First-principles data

r²SCAN+SOC predicts that Au3AgNb6 (Amm2, no. 38) has a density of states N(E) averaged over approximately E_F ± 0.2 eV of 0.658 states/eV per atom.
PET-MAD-S 1.6+D3(BJ) (machine-learned potential) predicts that Na4ZnBi2 (R-3m) has a softest optical mode frequency at q = 0 (negative if unstable) of 11.59 cm⁻¹.
CHGNet 0.3.0 (machine-learned potential) predicts that C40 VSi2 (P6222) (-0.5% biaxial strain in the (11-20) plane) has a strain energy of 0.401 meV atom⁻¹ and a ⟨σ_∥⟩ (tension positive) of -1.091 GPa.
SOGGA gives C14H10 (P21) (at 3 GPa) a calculated minimum vertical band gap of 2.590 eV.
MN12-SX gives Ca2Ba2Sb2Se (I4/mmm, no. 139) a calculated minimum vertical band gap of 1.157 eV and a m_h* (harmonic average over directions) of 0.577 m_e.
r²SCAN+rVV10 predicts that GeBi2Te4 (R-3m, no. 166) has a cell volume per atom of 32.5 Å3/atom. In experiments on GeBi2Te4 (R-3m), the volume is 29.61 Å³/atom (diffraction).
DFT-LDA predicts that PtRhScLi (F-43m, no. 216) has a density of states N(E) averaged over approximately E_F ± 0.2 eV of 0.324 states/eV per atom and an average electron speed at the Fermi level of 7.790 10⁵ m/s.
HSE06+D3 predicts that C7H6FN3O4S2 (P1, no. 1) (-1.2% (001) biaxial strain) has a calculated minimum vertical band gap of 4.721 eV.